Computed values

With r2SCAN, we obtain for NbS (P-6m2) an energy of formation of -1.08 eV per atom.

With HSE12s, we obtain for Ir2Ag3Ti3 (R-3m) a calculated band gap of 0.00 eV.

With PBEsol, we obtain for NiCoRhV (Pmmm) an energy of formation of -0.28 eV per atom.

Calculations on wurtz-stannite FeCu2SiS4 (90° spin spiral) with PBEsol (remark: doubtful) yield an energy relative to the parallel start of -36.32 meV per Fe atom.

Calculations on SbBTe (R-3m) with LDA (remark: doubtful: it includes the strain energy of another functional's geometry) yield an energy of formation of 0.48 eV per atom.

Calculations on Co4Fe3Ge (P4/mmm) with PET-OMat-S (machine-learned potential) yield a bulk modulus of 162 GPa.

Calculations on lead tungsten oxide (C2/c) (fixed CeWO4 cell) with HISS yield a calculated band gap of 2.76 eV. In the lab, unstrained PbWO4 (I41/a) shows a band gap of 4.7 eV (thermoluminescence and photocurrent).

With SevenNet-l3i5 (machine-learned potential), we obtain for PdV2Si2 (P4/mbm) (remark: without LO-TO splitting) a top optical phonon of 450 cm⁻¹.